{"compound": "SnCdSTe", "space_group": "P4/mmm, tetragonal", "system": "under 2 GPa", "method": "HSEsol", "theoretical VBM–CBM gap [eV]": 0.0}
{"compound": "Sn3TiS8", "space_group": "P3m1, trigonal", "method": "HSEsol", "theoretical VBM–CBM gap [eV]": 1.3}
{"compound": "Ga2Sc3N5", "space_group": "I4/mmm", "system": "on the lattice of Ga2Al3N5", "method": "PBEsol", "theoretical VBM–CBM gap [eV]": 0.0}
{"compound": "rhombohedral FeBiO3", "system": "+3.6% [1-100]/[11-20] shear strain", "method": "r2SCAN+rVV10", "theoretical VBM–CBM gap [eV]": 1.9}
{"compound": "Sn2HfF8", "space_group": "C2/m", "system": "+1.5% biaxial strain in the (001) plane", "method": "DSH", "theoretical VBM–CBM gap [eV]": 6.8}
{"compound": "BaKP", "space_group": "F-43m, cubic", "system": "-1.2% isotropic strain within the (110) plane", "method": "DD-r2SCANH", "theoretical VBM–CBM gap [eV]": 2.2}
{"compound": "orthorhombic TiNiSi", "space_group": "Pnma", "method": "TASK", "theoretical VBM–CBM gap [eV]": 0.0}
{"compound": "SnPb5S5Se", "space_group": "Pm, monoclinic", "system": "ε_[100] = -1%, uniaxial", "method": "HSE06", "theoretical VBM–CBM gap [eV]": 0.4}
{"compound": "Mn4Se2STe", "space_group": "I-42m, tetragonal", "method": "r²SCAN", "remark": "not the ground state", "theoretical VBM–CBM gap [eV]": 0.7}
{"compound": "ZrMnCuS4", "space_group": "Imma, orthorhombic", "method": "mBEEF", "theoretical VBM–CBM gap [eV]": 0.0}
{"compound": "InCd2CuSe4", "space_group": "I-42m, tetragonal", "method": "HSE12s", "theoretical VBM–CBM gap [eV]": 1.2, "measured": "InCd2CuSe4 (alloy, F-43m): band gap = 1.05 eV"}
{"compound": "CaAgGa3", "space_group": "I4mm", "system": "on the lattice of BaAgGa3", "method": "PBEsol+SOC", "theoretical VBM–CBM gap [eV]": 0.0}
{"compound": "LaGaSbBi", "space_group": "C2221, orthorhombic", "method": "HSE06", "theoretical VBM–CBM gap [eV]": 0.0}
{"compound": "IrLaMgGe2", "space_group": "F222, orthorhombic", "system": "I-4m2 ordered phase", "method": "PBEsol", "theoretical VBM–CBM gap [eV]": 0.0}
{"compound": "TaWN2", "space_group": "P-3m1", "method": "LDA", "theoretical VBM–CBM gap [eV]": 0.0}
{"compound": "Sn3MoS2Se6", "space_group": "P3m1, trigonal", "method": "HSE06", "theoretical VBM–CBM gap [eV]": 0.0}